DFT results

PBE run on rhombohedral ordered InP0.25As0.25Sb0.5 (space group R3m), -1% biaxial strain in the (0001) plane finished: cell volume per atom = 32 A^3/atom
Stillinger-Weber (force field) run on orthorhombic ordered CdS0.25Te0.5Se0.25 (space group Pmm2) finished: cell volume per atom = 30 A^3/atom
PET-OMat-S (machine-learned potential) run on rhombohedral PdCo3 (space group R-3m), -2.25% biaxial strain in the (0001) plane finished: cell volume per atom = 12 A^3/atom
PBE run on monoclinic Co4B3 (space group C2/c), -1.5% biaxial strain in the (100) plane finished: cell volume per atom = 8 A^3/atom
SCAN run on monoclinic PtPdGeSi (space group Pm) finished: cell volume per atom = 15 A^3/atom
r2SCAN run on elpasolite Rb2NaYF6 (space group Fm-3m) finished: cell volume per atom = 17 A^3/atom; vs experimental value: volume = 17.59 Å³/atom (diffraction)
PET-OMat-S+D3(BJ) (machine-learned potential) run on tetragonal ordered Sc0.8In0.2N (space group I4/m), -0.8% biaxial strain in the (100) plane finished: cell volume per atom = 11 A^3/atom
GFN1-xTB (tight binding) run on α-Si3N4 (space group P31c), -0.5% biaxial strain in the (11-20) plane finished: cell volume per atom = 11 A^3/atom; vs experimental value: unstrained Si3N4 (P31c): volume = 10.49 Å³/atom (diffraction)
PET-OMat-S (machine-learned potential) run on cubic NiInSn (space group F-43m) finished: cell volume per atom = 20 A^3/atom
LDA run on trigonal In2Al4N5Sb (space group P3m1), -1% biaxial strain in the (0001) plane finished: cell volume per atom = 14 A^3/atom
PET-MAD-S 1.6 (machine-learned potential) run on trigonal ordered Sn0.2Si0.8C (space group P3m1) finished: cell volume per atom = 11 A^3/atom
GFN1-xTB (tight binding) run on SiSn (space group Pmma), -1.2% biaxial strain in the (100) plane finished: cell volume per atom = 27 A^3/atom
r2SCAN run on orthorhombic ordered AlAs0.75Sb0.25 (space group Pmm2) finished: cell volume per atom = 24 A^3/atom
PET-OMat-S (machine-learned potential) run on orthorhombic ZrNbSiGe (space group Pmm2) finished: cell volume per atom = 18 A^3/atom
PBEsol run on KMnSb (space group P4/nmm) finished: cell volume per atom = 28 A^3/atom; vs experimental value: volume = 29.00 Å³/atom (diffraction)
RPBE run on rhombohedral ordered Rb0.5Li0.5I0.5Br0.5 (space group R3m) finished: cell volume per atom = 38 A^3/atom
rev-vdW-DF2 run on orthorhombic Au2TeO3 (space group Pma2) finished: cell volume per atom = 17 A^3/atom
Stillinger-Weber (force field) run on trigonal ordered Cd0.5Zn0.5Se (space group P3m1), at 2 GPa finished: cell volume per atom = 24 A^3/atom
PBEsol run on cubic ZrCd2 (space group Fd-3m) finished: cell volume per atom = 21 A^3/atom
PBE run on monoclinic ordered ZrSi0.75Ge0.25 (space group P2/m) finished: cell volume per atom = 19 A^3/atom
PBEsol run on orthorhombic Mg3VN3 (space group Cmcm) finished: cell volume per atom = 12 A^3/atom
PBEsol run on rhombohedral FeF3 (remark: not the ground state) finished: cell volume per atom = 13 A^3/atom; vs experimental value: volume = 12.98 Å³/atom (diffraction)
PBEsol run on trigonal In2GaAs3 (space group P3m1) finished: cell volume per atom = 26 A^3/atom
MACE-MPA-0 (machine-learned potential) run on monoclinic In3Cu5O4 (space group C2/m), at 20 GPa finished: cell volume per atom = 12 A^3/atom
PET-OMat-S (machine-learned potential) run on cubic TiMo6Al (space group Pm-3), -3% uniaxial strain along [111] finished: cell volume per atom = 15 A^3/atom
PBEsol run on trigonal Pr2O3 (space group P-3m1) finished: cell volume per atom = 15 A^3/atom; vs experimental value: Pr2O3 (P321): volume = 15.40 Å³/atom (diffraction)
MACE-MPA-0 (machine-learned potential) run on monoclinic MnCoNi6 (space group C2/m), -0.5% biaxial strain in the (001) plane finished: cell volume per atom = 11 A^3/atom
SevenNet-l3i5 (machine-learned potential) run on monoclinic HfNb3O8 (space group C2/m) finished: cell volume per atom = 12 A^3/atom
PBEsol run on hexagonal SiC (space group P63/mmc) finished: cell volume per atom = 8 A^3/atom; vs experimental value: SiC (R3m): volume = 10.34 Å³/atom (diffraction)
PET-OMat-S (machine-learned potential) run on trigonal Sc2CS (space group P3m1), -2.25% biaxial strain in the (0001) plane finished: cell volume per atom = 20 A^3/atom
PBE+D3(BJ) run on 1T-SnS2 finished: cell volume per atom = 22 A^3/atom
PET-OMat-S (machine-learned potential) run on tetragonal SnO2 (space group I4/mmm) finished: cell volume per atom = 30 A^3/atom; vs experimental value: SnO2 (P42/mnm): volume = 11.92 Å³/atom (diffraction)